First-principles data

Compound	Space group	System	Theory	Remark	Static dielectric constant ε0	experiment
cubic AgMgRhH₆	F-43m, #216	-	AM05	-	16.7	-
GaPSSe3	P1	+0.5% biaxial strain in the (001) plane	PBEsol	-	10.5	-
Cd3Zn3S5Se	P3m1	-	r²SCAN	-	9.2	-
NaAlH4	Cmcm	-	r²SCAN	-	6.3	-
monoclinic LiSn₂I₅	C2, #5	-	PBEsol	-	28.9	-
monoclinic AgTaO₃	C2/m, #12	+1.6% biaxial strain in the (010) plane, other dimensions held	r²SCAN	-	15.1	unstrained AgTaO3 (R3c): static permittivity 150 (powder, dielectric measurement at 1 MHz)
trigonal NaInSe₂	P-3m1, #164	-3% biaxial strain in the (0001) plane, other dimensions held	PBEsol	doubtful	14.8	-
CuAgB2S2Se2	C2	+0.8% biaxial strain in the (010) plane	r²SCAN	-	10.0	-
monoclinic Au₂Al₂Se₃Te	C2, #5	at 2 GPa	PBEsol	doubtful: it relaxed to a cell whose proportions differ from the given one's by over 8%	16.1	-
trigonal Be₆S₅O	P31m, #157	+1.6% biaxial strain in the (0001) plane	PBEsol	-	8.2	-
SnSiO4	Pnc2	-	r²SCAN+D3(BJ)-ATM	-	15.7	-
tetragonal Cu₂ZnI₄	I-42m, #121	-1% uniaxial strain along [100]	PBEsol	-	7.3	-
baddeleyite-type TaNO	-	-2% biaxial strain in the (001) plane	r²SCAN	-	23.9	-
tetragonal BeZn₃Te₄	I-42m, #121	-2% biaxial strain in the (001) plane	PBEsol	-	10.7	-
monoclinic MgLa₂TiO₆	C2/m, #12	+2.4% uniaxial strain along [001], other dimensions held	r²SCAN	-	39.9	unstrained MgLa2TiO6 (P21/c): static permittivity 29 (ceramic, microwave frequency)
RbCdSbCl6	P312	-	PBEsol	-	10.8	-
tetragonal CsLiSe	P4/nmm, #129	-	r²SCAN	-	8.7	-
rhombohedral MgCdZn₃S₅	R3m, #160	-2% biaxial strain in the (0001) plane	PBEsol	-	8.5	-
BaCaF4	I41/amd	-	PBEsol	-	9.6	-
rhombohedral KTlPb₂Cl₆	R3, #146	-	PBEsol	-	16.6	-
Mg2ZnSSe2	Imm2	-	PBEsol	-	8.0	-
tetragonal NaBeSb	P4/nmm, #129	-	PBEsol	doubtful	15.6	-
orthorhombic SrSnO₃	Cmcm, #63	-1.6% uniaxial strain along [100]	r²SCAN	-	11.5	unstrained SrSnO3 (perovskite, Pnma): static permittivity 18 (ceramic, 293 K, at 1 MHz)
tetragonal B₂CS	I-42d, #122	-	PBEsol	doubtful	9.3	-